First-principles data

cubic Sc2AlTl (Fm-3m) / DFT-HSE06 / softest optical mode frequency at q = 0 (negative if unstable) 139.0 1/cm
rhombohedral Pb4ZnS2Te3 (R3m) / DFT (LDA) / hole effective mass (harmonic mean over directions) 0.718 m₀
hexagonal ZrTiGe (P-62m) / PET-OMat-S (machine-learned potential) / average volume per atom 18.2 Å³ per atom
hexagonal diamond Si (P63/mmc) / DFT-r2SCAN / softest optical mode frequency at q = 0 (negative if unstable) 109.5 1/cm / orientation-averaged phonon thermal conductivity at room temperature 126.9 W/mK / phonon thermal conductivity perpendicular to the c-axis at room temperature 132.3 W/mK / lattice thermal conductivity κ_L along c at room temperature 116.1 W/mK / κ_l,avg (300 K, no isotope scattering) 134.8 W/mK; vs experiment: Si (diamond cubic, Fd-3m): thermal conductivity = 150 W/(m K) (300 K); Si (diamond, Fd-3m): thermal conductivity = 148 W/(m K)
tetragonal Nb3Ru4Cu (I4/mmm), -3.6% biaxial strain in the (001) plane, other dimensions held / DFT-r2SCAN / softest optical mode frequency at q = 0 (negative if unstable) 118.0 1/cm
rhombohedral SnS2 (R-3m) / rVV10 (remark: doubtful) / orientation-averaged phonon thermal conductivity at room temperature 6.893 W/mK / phonon thermal conductivity perpendicular to the c-axis at room temperature 9.623 W/mK / lattice thermal conductivity κ_L along c at room temperature 1.434 W/mK / κ_l,avg (300 K, no isotope scattering) 7.013 W/mK; vs experiment: SnS2 (P-3m1): thermal conductivity = 3.45 W/(m K) (nanostructure, 16 nm, in the basal plane, 295 K, microfabricated thermoelectric measurement platform)
MgHgS2 (P3m1) / PET-OMAD-S (machine-learned potential) / C44 12.87 GPa / ν_VRH 0.383 / v_L (polycrystal) 3.894 km s⁻¹ / isotropic aggregate V_S 1.694 km s⁻¹ / Θ_D (elastic) 197.7 K
tetragonal SrZrCu2 (P4/mmm) / DFT-PBEsol / softest optical mode frequency at q = 0 (negative if unstable) 73.31 1/cm